Calculated properties

Crystal	Space group	System	Method	Remark	Result	experiment
Ba3Sn2	P43212	-	r²SCAN	-	shear modulus 16 GPa; Young's modulus 41 GPa	-
Ba3Lu4O9	R3, No. 146	-	HSE06	-	theoretical band gap 5.03 eV	band gap 5.64 eV (powder, diffuse reflectance)
ZnSnAsP	Cc, No. 9	-	the study of doping limits (r2SCAN+rVV10, against HSE06's band edges)	-	n-type doping limit below the conduction-band bottom 0.07 eV; p-type doping limit above the valence-band top -0.13 eV; lower doping limit -0.13 eV	-
La35YMo6O72	P1, No. 1	-	r²SCAN	-	theoretical band gap 2.77 eV	-
Ni6ZnSb	P-6m2, No. 187	-	r²SCAN	-	density 9.49 g/cm³; energy above competing phases 24 meV/atom; cohesive energy 4.10 eV/atom; states at Fermi level 0.63 per eV per atom	-
ordered HoTe0.2S0.8	R-3m, No. 166	-	r²SCAN	-	formation energy -2.09 eV per atom	-
Cs3Bi	Fm-3m, No. 225	-	HSE06	-	theoretical least direct gap 1.39 eV; theoretical band gap with spin-orbit coupling 0.52 eV	band gap 0.55 eV (β)
ZrSbSe	C2/m, No. 12	elements: metals	r2SCAN+rVV10	-	energy of the cheapest swap of two unlike atoms 3.78 eV	-
B2 NiAl	-	-	r²SCAN	-	density 6.06 g/cm³; energy above competing phases -55 meV/atom; cohesive energy 4.80 eV/atom; states at Fermi level 0.39 per eV per atom	density 5.9 g/cm³ (B2)
Y2N	R-3m	-	r²SCAN	-	theoretical band gap 0.00 eV	-
Hg8Zn3FeTe12(11-1) surface	P1, No. 1	-	r2SCAN+rVV10	may be polar	surface energy 0.39 J/m²	-
ZnIn2GeN4	I-42m, No. 121	In-site Mg (Mg_In)	the study of a defect (r2SCAN, against HSE06's band edges)	-	defect's formation energy in mid-gap, under the growth that favours it 1.24 eV	-
Ga24WB7N32	P1, No. 1	-	r²SCAN	-	formation energy -0.54 eV per atom	-
Ag8GaAl7O16	P1	-	r2SCANh	-	magnetic moment 0.00 μB per atom	-
W11Ru4	P42/mnm, No. 136	-	r²SCAN	-	magnetic moment 0.00 μB per atom	-
SrZrGeO5	C2/c, No. 15	-	r²SCAN	-	density 4.87 g/cm³; energy above competing phases -6 meV/atom; cohesive energy 6.18 eV/atom	-